monoclinic ordered In₀.₅Al₀.₅N [Cm, no. 8] was studied in HSE06@PBE, where its calculated band gap equals 2.31 eV. Experiment gives In0.5Al0.5N (alloy, wurtzite, P63mc) an optical gap of 2.56 eV (film, sputtered on sapphire, degenerate n-type 10^20-10^21 cm-3, Burstein-Moss shifted).

rhombohedral copper antimony disulphide [R3m, no. 160] (using the CuSbSe₂ cell parameters) was studied in AM05, where its calculated band gap equals 0.20 eV. Measurements on unstrained CuSbS2 (Pnma) find a band gap of 1.4 eV (powder, diffuse reflectance).

Within r2SCAN, Pb2MnFeO6 [P4/mmm] is found to have a calculated band gap of 0.00 eV.

α-selenium(I) bromide (under an applied pressure of 8 GPa) was studied in HSE06@PBE, where its calculated band gap equals 0.86 eV.

YLiOTe [P3m1] was studied in GW (G₀W₀@PBE), where its calculated band gap equals 1.33 eV.

Within HSE03, orthorhombic CaO₆SrTi₂ [Cmmm, no. 65] (biaxial ε∥ = +2%, (001) plane) is found to have a calculated band gap of 3.05 eV.

Within PBE, tetragonal GeMoSi₇W₃ [I4mm, no. 107] (biaxial ε∥ = +3%, (110) plane) is found to have a calculated band gap of 0.00 eV.

Within LDA, trigonal zinc monosulfide [P3m1, no. 156] is found to have a calculated band gap of 1.95 eV. In the lab, ZnS (zincblende, F-43m) shows a band gap of 3.68 eV (300 K).

Within GW (G₀W₀@PBE), hexagonal ordered Sc₀.₅Al₀.₅N [P6̄m2, no. 187] is found to have a calculated band gap of 3.00 eV.

hexagonal carbon dioxide [P6₄22, no. 181] was studied in r2SCAN, where its calculated band gap equals 6.87 eV.

Within WC, trigonal ordered Hf₁.₅Ti₁.₅C₂ [P3m1, no. 156] is found to have a calculated band gap of 0.00 eV.

Within HSE06, orthorhombic P₂Te₃ [Pnma, no. 62] is found to have a calculated band gap of 0.38 eV.

rutile-type magnesium dihydride was studied in PBE0, where its calculated band gap equals 5.60 eV.

davemaoite (monocalcium silicate) [Pm3̄m, no. 221] was studied in PBE0@PBE, where its calculated band gap equals 6.14 eV.

Within LDA, AgAl [P-6m2] (+2.4% uniaxial strain along [0001], other dimensions held) is found to have a calculated band gap of 0.00 eV.

A two-dimensional (2D) nanosheet of molybdic anhydride was studied in HSE06@PBE, where its calculated band gap equals 3.49 eV.

Within rSCAN, orthorhombic CeHf₂KO₆ [Amm2, no. 38] (under an applied pressure of 15 GPa) is found to have a calculated band gap of 0.86 eV.

rock-salt AgCl [Fm-3m] was studied in HSE06@PBE, where its calculated band gap equals 2.35 eV. Measurements on it find a band gap of 3.2 eV (indirect).

cubic GaMg₃N [Pm3̄m, no. 221] was studied in r2SCAN, where its calculated band gap equals 0.00 eV.

Within r2SCAN+D3(BJ), Ga2AlN3 [R3] is found to have a calculated band gap of 3.22 eV. As measured, Ga2AlN3 (alloy, P63mc) has a band gap of 4.09 eV (film, photoluminescence peak).

Within GW (G₀W₀@PBEsol), PbSiS3 [R3c] (-2% uniaxial strain along [0001]) is found to have a calculated band gap of 2.27 eV.

Ti3Mn3Sn2 [P-6m2] (+1% uniaxial strain along [0001], other dimensions held) was studied in PBE (remark: doubtful), where its calculated band gap equals 0.00 eV.

Within PBE0+D3(BJ)-ATM, orthorhombic Na₄O₉P₂Ti [Cmme, no. 67] (remark: doubtful: the step to a band edge, which was taken from another method's bands, may not hold here) is found to have a calculated band gap of 5.31 eV.

Within GLLB-SC, SrCaO2 [P-6m2] (+2% uniaxial strain along [1-100]) is found to have a calculated band gap of 6.48 eV.

Within LDA, MgAl2 [Fd-3m] (+1.5% biaxial strain in the (001) plane) is found to have a calculated band gap of 0.00 eV.

Y3AlN4 [Pm] was studied in GW (G₀W₀@PBEsol), where its calculated band gap equals 2.48 eV.

otavite (cadmium(II) carbonate) was studied in HSEsol, where its calculated band gap equals 4.38 eV.

trigonal Mg₂O₃Zn [P3̄m1, no. 164] (biaxial ε∥ = +2%, (0001) plane) was studied in revTPSS, where its calculated band gap equals 2.92 eV.

HfTiO4 [I-4m2] (+0.8% biaxial strain in the (001) plane) was studied in GW (G₀W₀@PBE), where its calculated band gap equals 3.98 eV. In experiments on HfTiO4 (orthorhombic, Pbcn), the optical gap is 3.42 eV (film, annealed, indirect allowed transition, XPS Hf:Ti 0.38:0.62, optical absorption).

orthorhombic S₅Ta₂ [Pbam, no. 55] was studied in LDA, where its calculated band gap equals 0.53 eV.

Within TPSS, orthorhombic CoS₄V [Cmmm, no. 65] is found to have a calculated band gap of 0.00 eV.

Within GW (G₀W₀@PBE), hexagonal ordered CaCl₁.₅Br₀.₅ [P6̄m2, no. 187] is found to have a calculated band gap of 6.67 eV.